ZrI4 (zirconium tetraiodide) (P-43m, No. 215), -2% biaxial strain in the (001) plane by DFT-LDA -> volume 40.9 Å³/atom
As2P5I3 (Cm, No. 8), at 4 GPa by PBE+D3(BJ) -> volume 21.9 Å³/atom
BiSbAs2O10 (P-1, No. 2), -1% biaxial strain in the (100) plane by GGA-PBE -> volume 14.6 Å³/atom
Nb2Se5 (I4/mmm, No. 139), at 4 GPa by AM05 -> volume 35.1 Å³/atom
ordered Si0.5Ge0.5 (P3m1, No. 156), at 4 GPa by GGA-PBEsol -> volume 20.5 Å³/atom
K3Cl2Br (P-6m2) by MACE-MPA-0 (machine-learned potential) -> volume 34.6 Å³/atom
IrCoNiSi6 (I4mm, No. 107) by MACE-MPA-0 (machine-learned potential) -> volume 14.0 Å³/atom
BN (F-43m), +3% uniaxial strain along [111] by CHGNet 0.3.0 (machine-learned potential) -> volume 6.0 Å³/atom; vs experimental value: unstrained BN (F-43m): volume = 5.91 Å³/atom (diffraction)
SnSi3Ge4 (I-42m) by GFN1-xTB (tight binding) -> volume 24.0 Å³/atom
BiNbAs2I2 (Imm2, No. 44) by GGA-PBEsol -> volume 31.2 Å³/atom
ZrTa6C7 (R-3m, No. 166), -2% uniaxial strain along [0001] by GGA-PBEsol -> volume 11.1 Å³/atom
GeScSbTe4 (I-4m2, No. 119), +0.75% uniaxial strain along [001] by DFT-LDA -> volume 29.5 Å³/atom
B2 CoGa (Pm-3m, No. 221), -1.5% biaxial strain in the (001) plane by GGA-PBEsol -> volume 11.4 Å³/atom; vs experimental value: unstrained CoGa (Pm-3m): volume = 11.98 Å³/atom (diffraction)
HfZrC2 (P4/mmm) by r2SCAN meta-GGA -> volume 12.8 Å³/atom
Cs2Te (cesium telluride) (P6_3/mmc, No. 194) by PET-MAD-S 1.6 (machine-learned potential) -> volume 47.4 Å³/atom
SiSSe (P3m1, No. 156) by MACE-MPA-0+D3(BJ) (machine-learned potential) -> volume 19.5 Å³/atom
CoNiCu (Cm, No. 8) by EAM (force field) -> volume 11.3 Å³/atom
ordered Mg0.2Zn0.8S (I-4m2, No. 119) by PET-MAD-S 1.6 (machine-learned potential) -> volume 20.2 Å³/atom
Cs2SrGeI6 (P4/mmm, No. 123), at 1.5 GPa by GGA-PBE -> volume 45.3 Å³/atom
BaSrMnWO6 (F-43m, No. 216), at 8 GPa by SevenNet-0 (machine-learned potential) -> volume 13.3 Å³/atom
Nd3MnGaS7 (P63) by GGA-PBE -> volume 22.3 Å³/atom
ordered Mg0.2Hg0.2Zn0.6S (R3m, No. 160) by SevenNet-l3i5+D3(BJ) (machine-learned potential) -> volume 21.3 Å³/atom
stannite-type Cu2HgSiTe4 by r2SCAN meta-GGA -> volume 28.0 Å³/atom
ordered Hg0.25Zn0.75S0.5Se0.5 (P3m1, No. 156) by PBE+D3 -> volume 22.5 Å³/atom
CuPd5P2As2 (Fmm2), +2.4% biaxial strain in the (010) plane by GGA-PBEsol -> volume 17.6 Å³/atom
VMoSe5 (I4mm, No. 107) by GGA-PBEsol -> volume 34.9 Å³/atom
FePt2Cu (Pmmm), +2% uniaxial strain along [010] by CHGNet 0.3.0 (machine-learned potential) -> volume 14.0 Å³/atom
WAl (Cmmm) by rev-vdW-DF2 -> volume 15.3 Å³/atom
hexagonal rubidium magnesium fluoride (P6_3/mmc, No. 194), -1.2% biaxial strain in the (0001) plane by PET-OMat-S (machine-learned potential) -> volume 14.4 Å³/atom
BaPbZr2O6 (P4/mmm, No. 123) by r2SCAN+rVV10 -> volume 14.5 Å³/atom
ordered Ga0.5Sc0.5N (P3m1, No. 156) by GGA-PBE -> volume 13.2 Å³/atom
Si2N2O (disilicon dinitride oxide) (Imm2, No. 44) by GGA-PBEsol -> volume 12.1 Å³/atom; vs experimental value: Si2N2O (Cmc21): volume = 11.82 Å³/atom (diffraction)